First-principles data

Calculations on LaIrSbO6 in P312, no. 149 (under biaxial strain of -4.5% in the (0001) plane) with MS-B86bl yield an atomic volume of 13.7 A^3/atom.
Calculations on cesium tetrathioarsenate in I-43m, no. 217 with r2SCAN+D3(BJ)-ATM yield an atomic volume of 35.9 A^3/atom.
Calculations on the cadmium molybdenum nitride CdMoN2 in P63mc, no. 186 with DFT-r2SCAN yield an atomic volume of 12.0 A^3/atom.
Calculations on intermetallic IrPtNi2Al4 in I4mm, no. 107 with r2SCAN-L yield an atomic volume of 13.1 A^3/atom.
Calculations on zirconium orthogermanate in Cmmm, no. 65 with DFT (LDA) yield an atomic volume of 10.8 A^3/atom. Experimentally, ZrGeO4 (I41/a) has a volume of 10.41 Å³/atom (diffraction).
With DFT-PBEsol, we obtain for Ge4Sn3Se2Te5 in R3m, no. 160 an atomic volume of 26.8 A^3/atom.
With PET-OMat-S (machine-learned potential), we obtain for the iron bismuth lead oxide FeBi2PbO6 in R3, no. 146 (R3 configuration, 100% heteroatomic pairs) an atomic volume of 15.0 A^3/atom.
Calculations on PtIn2GeO6 in R3, no. 146 with DFT-r2SCAN yield an atomic volume of 11.9 A^3/atom.
Calculations on SrSnSb2O8 in C2/m with DFT-HSE06 yield an atomic volume of 15.8 A^3/atom.
With HSE06+D3, we obtain for C18H16N2O4 in P-1, no. 2 (under biaxial strain of -3% in the (100) plane) an atomic volume of 9.3 A^3/atom. As measured, unstrained C18H16N2O4 (P-1) has a volume of 9.92 Å³/atom (293 K, diffraction).
With DFT-PBEsol, we obtain for the calcium copper phosphide CaCu4P2 in Cmmm, no. 65 an atomic volume of 14.0 A^3/atom.
With vdW-DF3-opt1, we obtain for intermetallic NbMoRuPt in F-43m, no. 216 an atomic volume of 15.4 A^3/atom.